Measurements on TaSi2 (P6422) at ambient pressure find a volume of 14.47 Å³/atom (diffraction).
Q: What does r²SCAN give for C40 TaSi2 (P6222) (under 10 GPa pressure)?
A: The cell volume per atom is 13.8 Å^3/atom.

Task: estimate the optPBE-vdW result for TaWRu4Pt2 (I4/mmm).
Answer: elastic stiffness coefficient c33 427.8 GPa, elastic stiffness coefficient c44 221.7 GPa, VRH Poisson's ratio 0.250, longitudinal wave velocity of the polycrystalline aggregate 5.683 km s⁻¹, transverse acoustic velocity v_T in polycrystalline form 3.282 km s⁻¹ and elastic Debye temperature θ_D 440.1 K

Task: estimate the GGA-PBEsol result for Mg2AsP7 (P1) (remark: without LO-TO splitting).
Answer: ω_max(Γ) 470 cm^-1

Q: What does HSE give for Ba3Sc2O7 (I4/mmm)?
A: The formation enthalpy is -2.73 eV per atom.

Q: What does GGA-PBEsol give for alpha-CdSO4 (Pmn21) (under 2 GPa pressure)?
A: The Hill shear modulus is 29.24 GPa, the modulus of elasticity (Hill average) is 78.09 GPa, the VRH Poisson's ratio is 0.335, the longitudinal wave velocity of the polycrystalline aggregate is 4.937 km s⁻¹ and the transverse acoustic velocity v_T in polycrystalline form is 2.457 km s⁻¹.

Task: estimate the r2SCAN+D4+SOC result for Ba3Zn2Sb4 (C2/m).
Answer: formation enthalpy -0.92 eV per atom

Task: estimate the PET-OMat-S (machine-learned potential) result for TiSi5C6 (P3m1).
Answer: cell volume per atom 11.0 Å^3/atom

Task: estimate the EV93 result for BaSrNF (R3m).
Answer: effective mass of electrons 0.83 m₀

Measurements on Pt2Si (I4/mmm) find a volume of 15.49 Å³/atom (diffraction).
Task: estimate the GGA-PBEsol result for Pt2Si (Fm-3m).
Answer: cell volume per atom 15.2 Å^3/atom

Experimentally, Mg2Si (Fm-3m) has a volume of 21.34 Å³/atom (diffraction).
Q: What does PBEsol+D3(BJ) give for Mg2Si (Fm-3m)?
A: The cell volume per atom is 20.7 Å^3/atom.

Q: What does MS0 give for Cs5K3S2Se2 (Cm)?
A: The calculated E_g^dir is 2.588 eV.

Task: estimate the PET-OMat-S (machine-learned potential) result for Sc4Ag4AlIn3 (Imm2).
Answer: transverse acoustic velocity v_T in polycrystalline form 2.331 km s⁻¹ and elastic Debye temperature θ_D 282.1 K

Q: What does optB88-vdW give for Hf3Pt2Au (P4/mmm) (remark: doubtful: it includes the strain energy of another functional's geometry)?
A: The formation enthalpy is -0.86 eV per atom.

Task: estimate the SCAN+rVV10 result for PtZn3 (P4/mmm).
Answer: formation enthalpy -0.27 eV per atom

Task: estimate the r²SCAN result for NbWB2 (Pmc21).
Answer: formation enthalpy -0.62 eV per atom

Task: estimate the PET-MAD-S 1.6 (machine-learned potential) result for TaAg2Cu3 (P4mm) (under 16 GPa pressure) (remark: without LO-TO splitting).
Answer: ω_max(Γ) 267 cm^-1

Task: estimate the SevenNet-l3i5 (machine-learned potential) result for RbLi2Sb (Fm-3m) (remark: without LO-TO splitting).
Answer: ω_max(Γ) 178 cm^-1

Q: What does HSE give for Fr4Na4Te3Se (I4mm) (under uniaxial strain of +1% in the [110] direction)?
A: The cell volume per atom is 40.4 Å^3/atom.

Q: What does GGA-PBEsol give for NaTaN2 (R-3m) (under 5 GPa pressure) (remark: without LO-TO splitting)?
A: The ω_max(Γ) is 681 cm^-1.

In the lab, NiS (R3m) shows a = 9.616, c = 3.152 Å (millerite) and a density of 5.5 g/cm³ (millerite, given as specific gravity).
Q: What does GGA-PBEsol give for millerite (NiS) (R3m)?
A: The a-axis lattice constant is 9.414 Å, the c is 3.093 Å, the mass density is 5.713 g cm⁻³, the average nearest-neighbour interatomic distance is 2.212 Å and the d_min(Ni–any atom) is 2.212 Å.

Task: estimate the r²SCAN result for SrCa2Mg6Sb6 (P-31m).
Answer: κ_l,avg (300 K) 4.746 W m⁻¹ K⁻¹, κ_L perpendicular to c at 300 K 4.925 W m⁻¹ K⁻¹, lattice contribution to the c-axis thermal conductivity at 300 K 4.388 W m⁻¹ K⁻¹ and average lattice thermal conductivity of the isotopically pure crystal at 300 K 4.799 W m⁻¹ K⁻¹

Experimentally, MgS (Fm-3m) has a volume of 17.61 Å³/atom (diffraction).
Task: estimate the r²SCAN result for MgS (P42/mnm).
Answer: cell volume per atom 23.6 Å^3/atom

Task: estimate the r²SCAN result for K2Ag2TiS4 (C222).
Answer: a-axis lattice constant 5.943 Å, cell length b 12.99 Å, c 5.910 Å, mass density 3.422 g cm⁻³ and average nearest-neighbour interatomic distance 2.582 Å

Task: estimate the GGA-PBEsol result for CaZn2Sn (Fm-3m).
Answer: calculated bandgap energy 0.00 eV

Task: estimate the GGA-PBEsol result for Cr4NiGaS8 (F-43m).
Answer: magnetic moment 0.76 μB/atom

Task: estimate the HSE result for La4C4SO3 (Cm).
Answer: calculated bandgap energy 3.65 eV

Task: estimate the r²SCAN result for Nb4ZnGaC2 (P-6m2).
Answer: cell volume per atom 14.5 Å^3/atom

Q: What does r²SCAN give for Ba3Sc2ZrO9 (P-3m1)?
A: The density of electronic states g(E) within roughly 0.4 eV on either side of the Fermi level is 0.803 states/eV per atom.

Task: estimate the r2SCAN+D3(BJ) result for Na2BaSrSb2 (P-4m2).
Answer: cell volume per atom 38.4 Å^3/atom

Q: What does GFN1-xTB (tight binding) give for SnSi3 (P-6m2) (remark: without LO-TO splitting)?
A: The ω_max(Γ) is 496 cm^-1.

Q: What does LDA give for TiPt2S3Se3 (Cm) (remark: doubtful: it includes the strain energy of another functional's geometry)?
A: The formation enthalpy is -0.74 eV per atom.

Q: What does HSE give for LiY2AuO2Te2 (P-4m2)?
A: The calculated E_g^dir is 2.057 eV.